Simulation summary

Nb2MnSi6 in C222, +3% biaxial strain in the (001) plane / GGA-PBEsol / average volume per atom 14.2 Å³/atom
SbBN2 in P-3m1, +3% uniaxial strain along [0001] / HSE06@PBE / theoretical Eg 2.37 eV
ScMn6Sn6 in P6/mmm, spins alternating (10-11) planes / r²SCAN / net magnetic moment μ 0.00 μ_B/atom
PbSi3Ge4 in Pmm2 / GGA-PBEsol / formation energy 0.13 eV atom⁻¹
Sn5C3Ge2 in P3m1 / PET-MAD-S 1.6 (machine-learned potential) (remark: without LO-TO splitting) / highest optical phonon frequency at Γ 624 1/cm
1T-PtS2 in P-3m1 / LDA (remark: doubtful: it relaxed to a cell whose proportions differ from the given one's by over 8%; without LO-TO splitting) / highest optical phonon frequency at Γ 349 1/cm; vs measured: PtS2 (P-3m1): highest zone-centre phonon = 343 cm⁻¹ (film, Raman)
Cu3MnF6 in R-3 / r²SCAN / net magnetic moment μ 0.10 μ_B/atom
InBPAs in R3m / revPBE / average volume per atom 20.3 Å³/atom
SrAlSnH in P3m1 / PET-OMAD-S (machine-learned potential) (remark: without LO-TO splitting) / highest optical phonon frequency at Γ 1257 1/cm
Mn2PBr in P3m1, on the lattice of Mn2PI / r²SCAN / net magnetic moment μ 0.00 μ_B/atom
I in Fmmm / PBE+D3(BJ) / average volume per atom 40.7 Å³/atom; vs measured: I (Cmce): volume = 42.63 Å³/atom (diffraction)
CuZn2ScSe4 in I-42m / optB86b-vdW / average volume per atom 23.7 Å³/atom
ordered Cs0.5Rb0.5Br in P4/mmm / GGA-PBEsol (remark: doubtful) / direction-averaged hole mass mh (harmonic mean) 1.357 m_e
Hg2AsF in P-6m2, +1.5% biaxial strain in the (0001) plane / GGA-PBE / cell parameter a 4.660 Å / lattice parameter c 5.365 Å / ρ 8.150 g/cm³ / mean nearest-neighbor separation 2.682 Å / shortest bond length from As to its first coordination sphere 2.682 Å / longest As bond length in the first coordination shell 2.690 Å
HfSnSi2O8 in I-4m2, on the lattice of HfGeSi2O8 / GGA-PBE / mean nearest-neighbor separation 1.705 Å / mean Sn-site bond distance (CN = 8) 2.170 Å
ordered InP0.75Sb0.25 in Amm2 / PET-MAD-S 1.6+D3(BJ) (machine-learned potential) / polycrystalline shear modulus in the Voigt-Reuss-Hill approximation 25.78 GPa / modulus of elasticity (Hill average) 67.61 GPa / Poisson's ratio νH in the Hill approximation 0.311 / Vickers hardness (empirical model) 3.893 GPa / longitudinal sound speed in the polycrystalline material 4.298 km/s / isotropic aggregate VS 2.249 km/s
Ta3VC4 in P2_1/m, +1% biaxial strain in the (001) plane / LAK / DOS within ~0.4 eV of EF 0.359 states/eV per atom
AsSbSeTe2 in R3m / PBE+D3(BJ) / average volume per atom 27.5 Å³/atom
Fe8Co5Ni3 in P2/m, +1.6% biaxial strain in the (001) plane / EAM (force field) (remark: doubtful: it relaxed to a cell whose proportions differ from the given one's by over 8%) / energy difference ΔE with respect to the unstrained lattice 3.047 meV atom⁻¹ / avg. in-plane stress (+ = tension) 2.695 GPa
Li2Al2SiGe3O12 in P1, +1.6% uniaxial strain along [100], other dimensions held / GGA-PBE (remark: doubtful) / direction-averaged hole mass mh (harmonic mean) 2.671 m_e
H4MgZnO4 in C2/m / HSE06@PBE / theoretical minimum direct band gap 5.406 eV
WMo3S3Te5 in Pm, at 1 GPa / PBE0@PBE / theoretical Eg 1.73 eV
LiAg3 in Cmmm / GGA-PBE / theoretical Eg 0.00 eV
ordered CdS0.5Te0.5 in R-3m / GGA-PBEsol / formation energy -0.35 eV atom⁻¹